NbPt5Pd2 (space group I4/mmm, #139), niobium-site molybdenum (Mo_Nb), 1 in 5 by r²SCAN → a 3.967 Å, lattice constant c 15.63 Å, mean dopant–neighbour distance over the 12 closest atoms 2.754 Å, atomic volume change ΔΩ/Ω_0 -0.266 %
niobium trisulfide-I by r2SCAN+rVV10 → a 4.996 Å, lattice constant b 6.755 Å, lattice constant c 9.181 Å [expt.: a = 4.963, b = 6.73, c = 9.144 Å (single crystal, single-crystal X-ray diffraction, on the paper's own axes)]
IrNi2 (space group I4/mmm, #139) by r²SCAN → a 2.630 Å, lattice constant c 10.24 Å, mass per unit volume 14.51 g/cm³, ⟨d_NN⟩ 2.498 Å, shortest interatomic distance 2.471 Å
MgAg2GeSe4 (space group I-4, #82), silver-site sodium (Na_Ag) (site 2 of 2), 1 in 8 by r²SCAN → a 6.106 Å, lattice constant c 11.20 Å, mean dopant–neighbour distance over the 4 closest atoms 2.798 Å, atomic volume change ΔΩ/Ω_0 0.981 %
Hf2Zn2Ga (space group P4/mbm, #127), gallium-site mercury (Hg_Ga), 1 in 6 by r²SCAN → a 6.482 Å, lattice constant c 4.135 Å, mean dopant–neighbour distance over the 4 closest atoms 2.584 Å, atomic volume change ΔΩ/Ω_0 0.905 %
YCu4In (space group F-43m, #216), indium-site lead (Pb_In), 1 in 8 by r²SCAN → a 7.193 Å, mean dopant–neighbour distance over the 16 closest atoms 3.049 Å, atomic volume change ΔΩ/Ω_0 0.531 %
Pb2HfTiO6 (space group P-1, #2), oxygen-site nitrogen (N_O) (site 6 of 6), 1 in 24 by HSE06 → a 3.907 Å, lattice constant b 9.169 Å, lattice constant c 9.458 Å, mean dopant–neighbour distance over the 2 closest atoms 2.198 Å, atomic volume change ΔΩ/Ω_0 1.223 %
Rb2HgGeSe4, (001) surface slab, about 14 Å thick (on the ordered crystal's own axes) by PBEsol → a 8.178 Å, ⟨d_NN⟩ 2.643 Å, thickness d from the bottommost to the topmost atom 13.55 Å